Computed values

We ran LDA on Cr2Hf3C2N3 (I4mm) and found that its magnetic moment is 0.51 μ_B/atom.

When USbBi (P4/nmm) (+3.6% biaxial strain in the (001) plane, other dimensions held) is calculated with SCAN+rVV10, the magnetic moment is 0.00 μ_B/atom.

When Mn2GeBr6 (P-31c) is calculated with LDA, the magnetic moment is 1.11 μ_B/atom.

When the Sc-Ru-Fe-Co compound Sc6Ru4FeCo (P4/mmm) (+1% uniaxial strain along [100]) is calculated with HSE (remark: doubtful: the cell isn't fully relaxed), the magnetic moment is 0.26 μ_B/atom.

We ran MS0 on NdOI (P4/nmm) and found that its magnetic moment is 1.00 μ_B/atom.

We ran LC-ωPBE on C8H20AsLiO4 (C2/c) (at 3 GPa) and found that its magnetic moment is 0.06 μ_B/atom.

We ran GGA-PBEsol on yttrium iron cobalt carbide (YFe2CoC) (P4/mmm) (remark: doubtful: two programs disagree under PBEsol) and found that its magnetic moment is 0.37 μ_B/atom.

When MoFe5 (P-62m) is calculated with LDA, the magnetic moment is 0.00 μ_B/atom.

We ran mBEEF on NbV2Se4Te2 (P-6m2) and found that its magnetic moment is 0.33 μ_B/atom.

When Heusler Ni2MnSb is calculated with WC, the magnetic moment is 1.00 μ_B/atom. In the lab, it shows a saturation moment per atom of 0.925 μB (low-temperature magnetization).

When the W-Fe-Ni compound WFe2Ni5 (I4/mmm) is calculated with rev-vdW-DF2, the magnetic moment is 0.68 μ_B/atom.

We ran LDA+U on RbCrSnSe4 (P1) and found that its magnetic moment is 0.43 μ_B/atom.

When AlGaNi2CoFeTi2 (Pmm2) is calculated with r²SCAN, the magnetic moment is 0.37 μ_B/atom.

We ran PBEsol+SOC on Li3NpSe4 (Fmmm) and found that its magnetic moment is 0.21 μ_B/atom.

We ran BEEF-vdW on Sr2MnReO6 (Fm-3m) (at 16 GPa) (remark: doubtful) and found that its magnetic moment is 0.10 μ_B/atom. Experimentally, Sr2MnReO6 (double perovskite, P21/c) at ambient pressure has a saturation moment per atom of 0.28 μB (4.2 K, at 5 T).

We ran LDA on strontium vanadium oxide (Sr2VO4) (I4/mmm) (on the lattice of Sr2SiO4) and found that its magnetic moment is 0.11 μ_B/atom.

When tantalum tungsten vanadium sulfide (TaWV2S8) (Pmm2) (spins ferromagnetic) is calculated with BEEF-vdW, the magnetic moment is 0.15 μ_B/atom.

When bismuth vanadium chloride (BiVCl6) (R-3) (+2% uniaxial strain along [0001]) is calculated with GGA-PBEsol, the magnetic moment is 0.25 μ_B/atom.

We ran LDA on TaMnPd6 (P4/mmm) and found that its magnetic moment is 0.56 μ_B/atom.

We ran HSE12 on the V-Rh-Pd compound VRhPd6 (P4/mmm) (remark: doubtful: the run may have ended in a false, metastable or unconverged electronic or spin state) and found that its magnetic moment is 0.03 μ_B/atom.

We ran HSE on FePt3Ni2 (P-1) (C2/m order) and found that its magnetic moment is 1.10 μ_B/atom.

When MnFe5Ni2 (I4/mmm) is calculated with r²SCAN, the magnetic moment is 2.38 μ_B/atom.

We ran HSE on Pb3SnZn2Rh8Fe2 (I4/mmm) (+1.6% uniaxial strain along [001], other dimensions held) (remark: doubtful: the run may have ended in a false, metastable or unconverged electronic or spin state) and found that its magnetic moment is 0.54 μ_B/atom.

We ran r²SCAN on the Fe-Co-Pd-Ni compound Fe3Co3PdNi5 (Pmm2) (at 16 GPa) and found that its magnetic moment is 1.45 μ_B/atom.